According to DFT-PBEsol, Au5Bi2Ga2Ni (P3m1, No. 156) has a mass per unit volume of 12.98 g/cc, an average nearest-neighbour interatomic distance of 2.676 Å, an a-axis length of 4.404 Å and a ⟨dNN⟩ (Ni site, 7-fold coordination) of 2.684 Å.
At the r2SCAN+D3(BJ) level, ZnAs2F12 (P-1) (at 6 GPa) shows an electron effective mass of 0.72 m0.
According to WC, AlB2-type B2V (P6/mmm, No. 191) (same cell size and shape as MnB2) has a D(E) averaged from about 0.4 eV below to about 0.4 eV above EF of 0.367 states/eV per atom.
According to HSE06+D3, C2H10N2O5 (P21212) has a theoretical Eg (direct) of 5.128 eV.
At the PBEsol+SOC level, AsSb2Te (P2/m, No. 10) (P2/m configuration, 67% heteroatomic pairs) (remark: doubtful: it includes the strain energy of another functional's geometry) shows an energy per atom referenced to the R-3m atomic arrangement of 61.03 meV atom⁻¹.
According to WC, Mg3S4Te2Zn3 (P3m1, No. 156) has an average volume per atom of 24 Å3/atom.
According to DFT-r2SCAN, orthorhombic BCr2 ([100] axis strained uniaxially by +3%) has a distance from B to its farthest first-shell neighbor of 2.244 Å and an average transverse strain of -0.618 %.
At the AM05 level, Cs2HfNa2S4 (C222, No. 21) shows an average volume per atom of 35 Å3/atom.
According to DFT-r2SCAN, Ag2Cl6NaSc (R3, No. 146) (under an applied pressure of 3 GPa) has an average volume per atom of 22 Å3/atom.
At the HSE12 level, Nb2NiO6 (P4_2/mnm, No. 136) shows a magnetization M of 0.2 μ_B/atom.
At the DFT-PBEsol level, Co2Cu3In5 (P3m1, No. 156) (under an applied pressure of 16 GPa) (remark: doubtful: the run may have ended in a false, metastable or unconverged electronic or spin state) shows a D(E) averaged from about 0.2 eV below to about 0.2 eV above EF of 0.567 states/eV per atom, a spin polarization ratio near the Fermi energy of -12.18 % and a largest atomic spin magnetic moment of 0.855 μ_B.
According to DFT-r2SCAN, K3RbCl8F4 (I4/mmm) has an average volume per atom of 25 Å3/atom.
At the DFT-HSE06 level, wurtzite-stannite Cu2ZnGeS4 (Pmn21) (-1.6% uniaxial strain along [010]) shows a theoretical Eg (direct) of 1.846 eV. Experimentally, unstrained Cu2ZnGeS4 (Pmn21) has a smallest direct gap of 2.38 eV (300 K, electrolyte electroreflectance).
According to PET-OMat-S (machine-learned potential), MoP2Re (P6_3/mmc, No. 194) has an elastic stiffness constant C44 of 192.9 GPa, a Poisson's ratio (Voigt–Reuss–Hill average) of 0.283, a polycrystalline longitudinal elastic wave velocity vl of 6.230 km s⁻¹, a transverse acoustic velocity vT in polycrystalline form of 3.429 km s⁻¹ and an elastic Debye temperature θD of 467.7 K.
At the DFT-HSE06 level, Ag2GeS4Sr (Pmn2_1, No. 31) ((100) biaxial strain, ε = -1.5%) shows a theoretical bandgap energy of 2.5 eV. In the lab, unstrained Ag2GeS4Sr (tetragonal) shows a band gap of 1.73 eV.
According to HSE06+D3, C14H8Fe2N6O4S4 (P-1) (at 4 GPa) has an a-axis length of 7.436 Å, a lattice constant b of 8.033 Å, a c of 8.201 Å, a mass per unit volume of 2.279 g/cc, an average nearest-neighbour interatomic distance of 1.256 Å and a shortest Fe–neighbor distance in the first coordination shell of 1.736 Å. In the lab, C14H8Fe2N6O4S4 (P-1) shows a = 7.395, b = 8.274, c = 9.153 Å (single crystal, 273 K, single-crystal X-ray diffraction, on the paper's own axes).
At the optB88-vdW level, C7H4BrNS (P21) shows an electron effective mass of 2.64 m0.
According to r2SCAN+D3(BJ), O4Ru (C2/c, No. 15) ((100) biaxial strain, ε = -2%) has an average volume per atom of 14 Å3/atom.
According to DFT-PBEsol, Cd3Mg3SSe5 (P3m1, No. 156) has an E_form of -0.9 eV/atom.
At the DFT-HSE06 level, Ag3AsSe4 (P-43m, No. 215) shows an average volume per atom of 27 Å3/atom.
At the r2SCAN0 level, vacancy-ordered double perovskite Cs2TeBr6 (Fm-3m) (+0.75% uniaxial strain along [001]) shows a theoretical bandgap energy of 3.6 eV. As measured, unstrained Cs2TeBr6 (Fm-3m) has an optical gap of 2.2 eV (optical).
According to DFT-PBEsol, Ag4CuIn5 (P3m1, No. 156) has an E_form of 0.1 eV/atom.
At the r2SCAN+rVV10 level, S2Sn (P2_1/c, No. 14) shows a theoretical bandgap energy of 2.4 eV. In experiments on S2Sn (P-3m1), the band gap is 2.1 eV (n-type).
At the DFT-r2SCAN level, GaTiZn (P6_3/mmc, No. 194) shows a D(E) averaged from about 0.2 eV below to about 0.2 eV above EF of 0.373 states/eV per atom.
At the SevenNet-0 (machine-learned potential) level, GaN2Y (R-3m, No. 166) shows a G_VRH of 31.83 GPa, a modulus of elasticity (Hill average) of 89.92 GPa, an elastic stiffness constant C11 of 249.8 GPa, an elastic stiffness constant C12 of 162.1 GPa, an elastic stiffness constant C13 of 115.9 GPa and an elastic stiffness constant C33 of 260.0 GPa.
At the DFT (LDA) level, MnSe2Te4W2 (P3m1, No. 156) (remark: not the ground state) shows a magnetization M of 0.3 μ_B/atom.
At the r2SCAN+rVV10 level, NaO4Se (P-1, No. 2) shows a theoretical Eg (direct) of 3.988 eV.
According to mBEEF, Cl6ITl (R-3m, No. 166) has a theoretical bandgap energy of 2.5 eV.
According to DFT-PBEsol, Ni7Pd5Sc2Ti2 (I-42m, No. 121) ((001) biaxial strain, ε = +1.5%) has an average volume per atom of 13 Å3/atom.
At the DFT-PBEsol level, Ba2SnSe2S2 (P21/m) shows a theoretical bandgap energy of 1.5 eV.
At the PET-OMat-S (machine-learned potential) level, As2Ga3P (P-3m1, No. 164) shows a G_VRH of 23.35 GPa, a modulus of elasticity (Hill average) of 63.41 GPa, an elastic stiffness constant C11 of 112.5 GPa, an elastic stiffness constant C12 of 56.28 GPa, an elastic stiffness constant C13 of 58.34 GPa and an elastic stiffness constant C33 of 99.20 GPa.
At the HSE12 level, Mn3PtN (P-4m2) shows a largest atomic spin magnetic moment of 3.613 μ_B.